Simulation summary

crystal & space group & system & functional & result & expt. \\
\hline
orthorhombic Au₃KSn₃(101) surface & #59 & - & DFT (r2SCAN) & work function 3.48 eV & - \\
tetragonal AgAsGa₂Se₂ & #119 & - & HSE06 with spin-orbit coupling where it matters, averaged at 300 K, over all directions & mean hole mass in HSE06 0.55 mₑ & - \\
TiP-type HfAs & P63/mmc & (10-10) surface & DFT (r2SCAN) & work function 4.08 eV & - \\
tetragonal Ba₂ClInO₃ & #129 & - & DFT (r2SCAN) & volume 19.3 Å³/atom & - \\
trigonal AsBr₂Er₂ & #164 & - & r2SCAN+D4 & shear modulus 17 GPa; Young's modulus 43 GPa & - \\
rutile GeO2 & P42/mnm & - & r2SCANh & theoretical band gap 3.66 eV & band gap 4.68 eV (rutile, 10 K, optical absorption) \\
tetragonal PtRu₂ & #139 & - & r2SCAN+rVV10 & volume 14.0 Å³/atom & - \\
Nb2Pt3 & Immm & - & r2SCAN+rVV10 & volume 15.9 Å³/atom & - \\